Calculated properties

CuSi2P3 (space group Cc) was studied in DFT-r2SCAN, where its density equals 3.30 g/cm³, its energy above competing phases equals -89 meV/atom and its cohesive energy equals 4.18 eV/atom.
Within DFT-r2SCAN, CrAl (space group Pm-3m) is found to have a volume of 14.5 Å³ per atom.
Within r2SCAN, with a core hole, Li2RhCdIn (space group R-3m) (element: Rh) is found to have a mean Rh 3d5/2 binding energy with a core hole of 306.25 eV and a range of the Rh 3d5/2 binding energies over the sites of 0.47 eV.
Within DFT-r2SCAN, Na4Ni3FeO8 (space group C2/m) is found to have a volume of 10.0 Å³ per atom.
LiDy3Rh3 (space group R-3) was studied in DFT-PBE, where its density equals 9.70 g/cm³, its energy above competing phases equals 56 meV/atom and its states at Fermi level equals 0.49 per eV per atom.
Within DFT-PBE, tantalum monoboride (TaB) (space group Cmcm) is found to have a shear modulus of 213.9 GPa and a Young's modulus of 514 GPa.
Measurements on Mg2TiO4 (cubic, Fd-3m) find a density of 3520 kg/m³. inverse spinel magnesium orthotitanate (space group Imma) was studied in r2SCAN+U, where its density equals 3.55 g/cm³ and its energy above competing phases equals 24 meV/atom.
BaSrCaWO6 (space group F-43m) was studied in DFT-r2SCAN, where its volume equals 14.5 Å³ per atom.
Within r2SCAN+U, LiCoCrO4 (space group Imma) is found to have a density of 4.49 g/cm³ and an energy above competing phases of 95 meV/atom.
Within DFT-r2SCAN, SrMnN2 (space group I-42d) is found to have a volume of 14.1 Å³ per atom.
In experiments on WTe2 (orthorhombic, Pmn21), the density is 9.49 g/cm³. Within r2SCAN+rVV10, 1T-tungsten ditelluride is found to have a density of 9.35 g/cm³, an energy above competing phases of 240 meV/atom, a cohesive energy of 4.34 eV/atom and a states at Fermi level of 0.28 per eV per atom.
Within DFT-PBE, AgRuF8 (space group C2) is found to have a density of 3.54 g/cm³, an energy above competing phases of 73 meV/atom and a cohesive energy of 3.26 eV/atom.
Within r2SCAN+U, LuMoF5 (space group P4/m) is found to have a calculated least direct gap of 3.79 eV.
In experiments on TlCuS (P4/nmm), the formation enthalpy is -88.31 kJ/mol, or -0.3051 eV/atom (298 K, EMF of cells with a Cu+ solid electrolyte). Within DFT (LDA), TlCuS (space group P4/nmm) (compare: structure) is found to have a volume in LDA of 19.13 Å³ per atom and a formation energy in LDA of -0.258 eV per atom.
Within r2SCAN+rVV10, LiCuO2 (space group Imm2) is found to have a density of 4.03 g/cm³ and a cohesive energy of 4.10 eV/atom.
Si3B2C4S (space group I-4m2) was studied in DFT-r2SCAN, where its density equals 3.17 g/cm³, its energy above competing phases equals 76 meV/atom and its cohesive energy equals 6.20 eV/atom.
Within r2SCAN+rVV10, Sc2GeF8 (space group Pm) is found to have a bulk modulus of 63 GPa.
Heusler Cu2CoSn was studied in DFT-PBEsol, where its energy of formation equals 0.18 eV per atom.
Within DFT-r2SCAN, Fe2Co6H (space group I4/mmm) is found to have an energy of formation of -0.02 eV per atom.
tetragonal Mn2As (space group P4/nmm) was studied in DFT-PBE, where its density equals 7.42 g/cm³, its cohesive energy equals 3.77 eV/atom and its states at Fermi level equals 0.63 per eV per atom.
KBe4AsSe3 (space group Amm2) was studied in DFT-r2SCAN, where its net moment equals 0.00 μB per atom.
Within DFT-r2SCAN, ZnMnTc2O6 (space group R3) is found to have a net moment of 0.50 μB per atom.
K3As2F9 (space group R32) was studied in r2SCAN+rVV10, where its density equals 2.79 g/cm³ and its cohesive energy equals 3.71 eV/atom.
LaHfCo6B4 (space group Pmmm) was studied in DFT-r2SCAN, where its volume equals 10.8 Å³ per atom.